{"formula": "SrAuSi", "sg": "P-6m2", "xc": "linear response in PBEsol", "dimensionless e-ph coupling constant": 0.48}
{"formula": "PtThSe", "sg": "P4/nmm", "xc": "linear response in PBEsol", "dimensionless e-ph coupling constant": 0.28}
{"formula": "CaGe2Rh", "sg": "Cmcm, #63", "xc": "linear response in PBEsol", "dimensionless e-ph coupling constant": 0.82}
{"formula": "Ti3ON", "sg": "R3m", "xc": "linear response in PBEsol", "dimensionless e-ph coupling constant": 0.65}
{"formula": "full-Heusler LiPd2Si", "expt.": "electron–phonon coupling constant 0.49 (full Heusler L21, ceramic, by McMillan's formula, heat capacity with McMillan formula)", "xc": "linear response in PBEsol", "dimensionless e-ph coupling constant": 0.48}
{"formula": "SrAu2Si2", "sg": "I4/mmm", "xc": "linear response in PBEsol", "dimensionless e-ph coupling constant": 0.42}
{"formula": "Ag3Sb", "sg": "Pmm2", "xc": "linear response in PBEsol", "dimensionless e-ph coupling constant": 0.61}
{"formula": "Nb5W", "sg": "Cmmm", "xc": "linear response in PBEsol", "dimensionless e-ph coupling constant": 0.88}